Simulation summary

Task: estimate the HSE06 hybrid DFT result for OsSbSe (space group P21/c, No. 14).
Answer: computed Eg (direct) 1.93 eV

In the lab, BaBi2Nb2O9 (I4/mmm) shows a band gap of 3.3 eV (powder, UV-visible absorption edge).
Q: What does HSE06 hybrid DFT give for BaBi2Nb2O9 (space group I4/mmm, No. 139)?
A: The computed Eg (direct) is 3.24 eV and the computed band gap including spin-orbit coupling is 2.84 eV.

Task: estimate the HSE06 hybrid DFT result for Sr4Bi2O (space group I4mm).
Answer: computed Eg (direct) 1.62 eV

Q: What does r2SCANh give for orthorhombic Lu2W3O12?
A: The computed Eg (direct) is 6.09 eV, the volumetric mass density is 5.30 g cm⁻³ and the energy above the lowest-energy combination of other phases is -8 meV atom⁻¹.

Q: What does HSEsol give for RbO3 (space group P21/c, No. 14)?
A: The computed Eg (direct) is 3.26 eV, the computed band gap including spin-orbit coupling is 3.22 eV, the volumetric mass density is 3.16 g cm⁻³ and the energy above the lowest-energy combination of other phases is 43 meV atom⁻¹.

Task: estimate the HSE06 hybrid DFT result for ZnInPS (space group R3m, No. 160).
Answer: computed Eg (direct) 1.70 eV

Task: estimate the r2SCAN meta-GGA result for CuAu-ordered In0.5Al0.5As (space group P-4m2, No. 115).
Answer: computed Eg (direct) 1.20 eV

Q: What does HSE06 hybrid DFT give for Mg2GaSbN4 (space group Pmn21, No. 31)?
A: The computed Eg (direct) is 2.68 eV.

Q: What does HSE06 hybrid DFT give for RbNbO3 (space group P4mm)?
A: The computed Eg (direct) is 4.07 eV and the computed band gap including spin-orbit coupling is 3.07 eV.

Task: estimate the HSE06 hybrid DFT result for In5Se5Br (space group Pmn21, No. 31).
Answer: computed Eg (direct) 1.32 eV

Task: estimate the r2SCAN+U result for SrMnF6 (space group R-3).
Answer: computed Eg (direct) 3.96 eV

Task: estimate the HSE06 hybrid DFT result for orthorhombic ZnSnN2 (space group Pna21, No. 33).
Answer: computed Eg (direct) 1.34 eV

Task: estimate the HSE06 hybrid DFT result for Cd3BeS4 (space group Pmn21).
Answer: computed Eg (direct) 2.79 eV

Q: What does HSE06 hybrid DFT give for CdGa4P4S (space group R3m, No. 160)?
A: The computed Eg (direct) is 2.41 eV.

Task: estimate the HSE06 hybrid DFT result for K2PdSe2 (space group Immm, No. 71).
Answer: computed Eg (direct) 2.37 eV

Q: What does HSE06 hybrid DFT give for HfSi2O6 (space group C2/c)?
A: The computed Eg (direct) is 6.45 eV.

Task: estimate the HSE06 hybrid DFT result for ErYAl2O6 (space group Pmc21, No. 26) (remark: 4f levels left out).
Answer: computed Eg (direct) 7.58 eV and computed band gap including spin-orbit coupling 7.49 eV

Q: What does HSE06 hybrid DFT give for n = 2 Ruddlesden–Popper Sr3Ti2O7?
A: The computed Eg (direct) is 3.76 eV, the volumetric mass density is 5.08 g cm⁻³ and the energy above the lowest-energy combination of other phases is -2 meV atom⁻¹.

Task: estimate the HSE06 hybrid DFT result for Hg2TeO4 (space group C2/c).
Answer: computed Eg (direct) 2.74 eV

Task: estimate the r2SCAN+rVV10 result for Ba2Mn2Bi2O (space group P63/mmc, No. 194).
Answer: computed Eg (direct) 1.25 eV

As measured, Bi2O3 (P21/c) has a density of 9.2 g/cm³ (α, directly measured density). As measured, Bi2O3 (β, tetragonal, P-421c) has a band gap of 2.58 eV.
Task: estimate the HSE06 hybrid DFT result for α-Bi2O3.
Answer: computed Eg (direct) 3.69 eV, volumetric mass density 9.08 g cm⁻³ and energy above the lowest-energy combination of other phases 7 meV atom⁻¹

Experiment gives Nb2O5 (orthorhombic, Pbam) a band gap of 3.5 eV. Experiment gives Nb2O5 (phase not stated) a density of 4.47 g/cm³.
Task: estimate the HSE06 hybrid DFT result for N-Nb2O5.
Answer: computed Eg (direct) 3.61 eV, volumetric mass density 4.51 g cm⁻³ and energy above the lowest-energy combination of other phases -76 meV atom⁻¹

When POBr3 (phase not stated) is measured, the density is 3.428 g/cm³ (90 K).
Task: estimate the HSE06+D3 result for POBr3 (space group Pnma, No. 62).
Answer: computed Eg (direct) 4.58 eV, volumetric mass density 3.48 g cm⁻³ and energy above the lowest-energy combination of other phases 0 meV atom⁻¹

Task: estimate the HSE06 hybrid DFT result for GaTa3O9 (space group Pmma, No. 51).
Answer: computed Eg (direct) 4.37 eV and computed band gap including spin-orbit coupling 4.29 eV

Task: estimate the HSE06 hybrid DFT result for RuAsTe (space group P21/c, No. 14).
Answer: computed Eg (direct) 1.85 eV

Task: estimate the HSE06 hybrid DFT result for Sr3Ir2O9 (space group R-3c, No. 167).
Answer: computed Eg (direct) 2.24 eV and computed band gap including spin-orbit coupling 1.96 eV

Experiment gives Ga8O5(BO4)(BO3)3 (C2/m) a band gap of 4.46 eV (powder, hydrothermal synthesis).
Task: estimate the r2SCANh result for Ga8O5(BO4)(BO3)3 (space group Cm, No. 8).
Answer: computed Eg (direct) 4.61 eV, volumetric mass density 4.39 g cm⁻³ and energy above the lowest-energy combination of other phases 31 meV atom⁻¹

Task: estimate the HSE06 hybrid DFT result for ordered InAs0.25P0.75 (space group P-43m, No. 215).
Answer: computed Eg (direct) 1.09 eV, computed band gap including spin-orbit coupling 1.03 eV, volumetric mass density 4.94 g cm⁻³ and energy above the lowest-energy combination of other phases 5 meV atom⁻¹

Task: estimate the HSE06 hybrid DFT result for MnAsO4 (space group P21/c, No. 14).
Answer: computed Eg (direct) 3.11 eV and computed band gap including spin-orbit coupling 3.11 eV

Task: estimate the HSE06 hybrid DFT result for stannite-type Cu2HgGeTe4.
Answer: computed Eg (direct) 0.37 eV

Task: estimate the HSE06 hybrid DFT result for Ca3Zr2O7 (space group I4/mmm, No. 139).
Answer: computed Eg (direct) 5.09 eV

Task: estimate the HSE06 hybrid DFT result for Cd2AsI (space group I-42d).
Answer: computed Eg (direct) 1.49 eV